Calculations on the PdNiInSb (100) surface (Pmn21) (7.3 Å thick layer) with DFT-LDA (remark: doubtful: it includes the strain energy of another functional's geometry) yield a surface energy of 1.27 J/m2.
With DFT-LDA, we obtain for the neutral gallium vacancy (VGa) in ordered In0.75Ga0.25Se (P3m1) (simulation box of 32 atoms) (remark: doubtful) a net spin moment of the cell of 0.000 μB and a largest spin moment on one atom of 0.000 μB.
With DFT (PBE), we obtain for ordered Sn0.5Si0.5O2 (Pmn21) a volume of 10.3 Å³/atom.
Calculations on an indium atom occupying a cadmium lattice site (InCd) in cadmium thioaluminate (CdAl2S4) (I41/amd) (on 1 of 4 sublattice sites) with DFT-LDA (remark: doubtful) yield a substitution energy of 1.23 eV.
With DFT (PBEsol), we obtain for a (110) film of tin dioxide (SnO2) (around 7 Å in thickness) an ionization energy of 6.81 eV.
Calculations on the C1b MnPtSb (110) surface (8.8 Å thick layer) with DFT (PBE) yield a surface energy of 0.99 J/m2.
With DFT-LDA, we obtain for the ordered In0.2Ga0.8As (100) surface (Imm2) (4.1 Å thick layer) an electron affinity of 3.73 eV.
Calculations on the ordered In0.5Ga0.5N (11-20) surface (P3m1) (10.1 Å thick layer) with DFT (PBEsol) yield an ionization energy of 5.44 eV.
With r2SCAN meta-GGA, we obtain for a sheet of ordered Sn0.5Ge0.5STe0.5Se0.5 (remark: doubtful: it includes the strain energy of another functional's geometry) an energy of mixing from SnGeS2Se2 and SnGeS2Te2 as such sheets of 14.65 meV/atom.
Calculations on a sulfur atom occupying an antimony lattice site (SSb) (site 2 of 2) in Ga3AsSb2 (P3m1) (on 1 of 8 sublattice sites) with DFT (PBEsol) yield a density of states within about 0.4 eV of the Fermi level of 0.125 states/eV per atom.
Calculations on NiCu2Al3 (P2/m) with r2SCAN meta-GGA yield a density of states within about 0.4 eV of the Fermi level of 0.200 states/eV per atom.
Calculations on LiKF2 (I-42d) with DFT (PBE) yield a density of 2.352 g/cm³, a mean distance to the nearest neighbour of 2.079 Å, a lattice constant a of 5.736 Å, a lattice constant c of 7.213 Å and a mean distance from K to its 4 nearest neighbours of 2.638 Å.
With GFN1-xTB (tight binding), we obtain for a neutral S-on-W antisite in WMoSe2S2 (P-6m2) (24-atom cell) (remark: doubtful: it relaxed to a cell whose proportions differ from the given one's by over 8%) a calculated widest gap near the Fermi level of 0.301 eV and a calculated gap between filled and empty levels of 0.279 eV. In the lab, WMoSe2S2 (alloy, P63/mmc) shows an optical gap of 1.74 eV (nanostructure, UV-Vis absorbance).
With DFT (PBE), we obtain for a neutral gallium interstitial (Ga_{i}) in YIn2GaO6 (R3) (simulation box of 40 atoms) a largest shift of a host atom of 0.535 Å.
With r2SCAN+SOC, we obtain for the Li2AuP (0001) surface (P63/mmc) (11.7 Å thick layer) a calculated band gap of 0.00 eV.
Calculations on a chlorine atom occupying a sulfur lattice site (ClS) (site 3 of 5) in TaMo3S5Se3 (Pm) (doped with 10% chlorine) with PBE+D3(BJ) (remark: doubtful) yield a density of states within about 0.4 eV of the Fermi level of 0.150 states/eV per atom.